Computed values

According to AM05, FeTa2O6 (P42/mnm) has a highest spin moment of any atom of 3.598 μB. In the lab, FeTa2O6 (P42/mnm) shows an ordered moment of 4.08 μB (for Fe).

At the DFT (PBE) level, a neutral Sc interstitial in La2YScO6 (Amm2) (30-atom cell) shows a highest spin moment of any atom of 0.504 μB.

At the DFT (r2SCAN) level, K2 Mn1 S2 (No. 72) (remark: not the ground state) shows a highest spin moment of any atom of 4.205 μB. Experimentally, it has an ordered moment of 2.279 μB (orthorhombic K2 Mn1 S2 type, single crystal, for Mn, 4 K, single-crystal neutron diffraction).

At the DFT (r2SCAN) level, a neutral H interstitial (H$_{\mathrm{i}}$) in ordered Al$_{0.5}$Ga$_{0.5}$N (No. 156) (cell size N$_{atoms}$ = 36) shows a highest spin moment of any atom of 0.279 μB.

At the r2SCAN+D3(BJ)-ATM level, the neutral Rh vacancy (V$_{\mathrm{Rh}}$) in B2 ScRh (No. 221) (cell size N$_{atoms}$ = 32) shows a highest spin moment of any atom of 0.057 μB.

At the PBE+U level, Co1 Fe4 Mn1 O8 (No. 216) shows a highest spin moment of any atom of 4.521 μB.

According to DFT (PBE), Mn substituting for Ru in marcasite-type RuAs2 (Pnnm) (1 in 8) has a highest spin moment of any atom of 1.349 μB.

At the DFT (PBEsol) level, the (100) surface of MnCoAs (P4/nmm) (9.0 Å film) shows a highest spin moment of any atom of 3.348 μB.